First-principles data

TaNbN2 (Pc) was studied in MACE-MPA-0 (machine-learned potential), where its cell volume per atom equals 10.9 Å³/atom. ZnSiO3 (Pnma, orthorhombic) was studied in PBEsol, where its orientationally averaged effective hole mass (harmonic average) equals 2.050 mₑ. As measured, WS2 (P63/mmc) has a band gap of 1.4 eV (bulk, indirect). Within GW (G₀W₀@PBE), WS2 (P63/mmc, hexagonal) is found to have a computed band-gap energy of 1.36 eV. PtNi3Cu2Al4 (P3m1, trigonal) was studied in EAM (force field), where its cell volume per atom equals 14.8 Å³/atom. Within PBE, cubic perovskite BaMoO3 (under an applied pressure of 5 GPa) is found to have a cell volume per atom of 13.0 Å³/atom. Within HSE06@PBE, LaTaO4 (P2/c, monoclinic) (in the YTaO4 lattice) is found to have a computed band-gap energy of 5.95 eV. Within MACE-MPA-0+D3(BJ) (machine-learned potential), MgCdPb2O4 (Pm, monoclinic) (shear strain of +3.6% between the [001] and [010] directions) is found to have a strain energy per atom of 0.333 meV atom⁻¹ and a shear component of the stress tensor of 0.159 GPa. Experimentally, InAs (zincblende, F-43m) has a highest zone-centre phonon of 217.4 cm⁻¹ (300 K, polarized micro-Raman). NaCl-type InAs was studied in GFN1-xTB (tight binding) (remark: without LO-TO splitting), where its highest-frequency Γ mode without LO–TO splitting equals 208 cm⁻¹. Within PBEsol, NiInSn (P3m1, trigonal) is found to have a cell volume per atom of 19.4 Å³/atom. Cd3Zn3TeS2Se3 (P31m, trigonal) was studied in HSE06@PBE, where its computed band-gap energy equals 1.69 eV. Within PBEsol, WTi4C5 (R-3m, rhombohedral) is found to have an a-axis length of 3.038 Å, a unit-cell parameter c of 37.39 Å, a D_calc of 7.256 g/cc and a ⟨d_NN⟩ of 2.145 Å. Cs2NaYF6 (Fm-3m, cubic) (in the Cs2NaBiF6 lattice) was studied in PBE, where its incompressibility equals 24 GPa. Within PBE, ordered CsBa1.5Sr1.5 (R3m, rhombohedral) (uniaxially strained by +2% along [0001]) is found to have a mean ε_trans of -0.203 %. When unstrained BN (hexagonal, P63/mmc) is measured, the band gap is 6.0 eV. Within PBE0@PBE, hexagonal BN (uniaxially strained by +0.75% along [1-100]) is found to have a computed band-gap energy of 5.53 eV. In2NP (P-4m2) was studied in MACE-MPA-0 (machine-learned potential), where its softest optical mode frequency at q = 0 (negative if unstable) equals 77.80 cm⁻¹. Fe5Co2Ni3 (P4/mmm, tetragonal) was studied in r²SCAN, where its total magnetic moment per atom equals 1.97 Bohr magnetons per atom. Ga6P3As2Sb (P3m1) was studied in GFN1-xTB (tight binding), where its cell volume per atom equals 24.0 Å³/atom. KLiNb2O6 (R3) (-3% biaxial strain in the (0001) plane) was studied in MACE-MPA-0 (machine-learned potential), where its cell volume per atom equals 14.8 Å³/atom. Ga3AlAs3Sb (Cm, monoclinic) (uniaxially strained by -0.8% along [001]) was studied in r²SCAN, where its orientationally averaged effective hole mass (harmonic average) equals 0.144 mₑ, its strain energy per atom equals 0.584 meV atom⁻¹ and its uniaxial stress σ (positive in tension) equals -0.902 GPa. KFeF3 (P4/mmm, tetragonal) (shear strain of +3% between the [001] and [110] directions) was studied in PET-OMat-S (machine-learned potential), where its strain energy per atom equals 0.940 meV atom⁻¹ and its shear component of the stress tensor equals 0.677 GPa. LuNi2 Laves phase (Fd-3m) was studied in PW91, where its density of electronic states g(E) within roughly 0.2 eV on either side of the Fermi level equals 0.674 states/eV per atom. Within PBE, W3MoO12 (P4) (+0.75% biaxial strain in the (001) plane) (remark: doubtful) is found to have a unit-cell parameter c of 8.101 Å. ordered CaS0.5Se0.5 (P-6m2, hexagonal) was studied in PBE (remark: without LO-TO splitting), where its highest-frequency Γ mode without LO–TO splitting equals 220 cm⁻¹. Within PBEsol, LaLuO3 (P3m1, trigonal) (remark: without LO-TO splitting) is found to have a highest-frequency Γ mode without LO–TO splitting of 517 cm⁻¹. NaTiMn2F10 (Fdd2) was studied in PBE+U, where its a-axis length equals 13.86 Å, its lattice constant b equals 15.91 Å and its unit-cell parameter c equals 7.618 Å. Ag3Cu3In2 (Pmm2, orthorhombic) (uniaxially strained by +2% along [100]) was studied in revPBE, where its density of electronic states g(E) within roughly 0.2 eV on either side of the Fermi level equals 0.278 states/eV per atom. MnVAs2 (P-3m1, trigonal) was studied in SevenNet-0 (machine-learned potential), where its C44 equals 55.30 GPa, its ν_VRH equals 0.355, its longitudinal sound velocity v_l (polycrystalline) equals 4.279 km/s, its isotropic aggregate V_S equals 2.030 km/s and its θ_D^el equals 269.2 K. In6SbAs2P3 (P31m, trigonal) ((0001) biaxial strain, ε_∥ = +2%, ε_⊥ = 0) was studied in PBEsol0, where its computed band-gap energy equals 0.54 eV. As measured, unstrained AlAs (F-43m) has a band gap of 2.13 eV (indirect). Within HSE06, wurtzite AlAs (P63mc) (on the lattice of GaAs) is found to have a computed band-gap energy of 2.42 eV. Within SevenNet-0 (machine-learned potential), CdHgS2 (P3m1) is found to have an incompressibility of 50 GPa. Sr3FeSi5O14 (P1, triclinic) was studied in PBE+U, where its cell volume per atom equals 12.9 Å³/atom. Within optB88-vdW, CoNbMo2O10 (P4mm, tetragonal) (remark: doubtful: the gap is so narrow that the bands may be inverted) is found to have an average electron effective mass of 1.30 mₑ.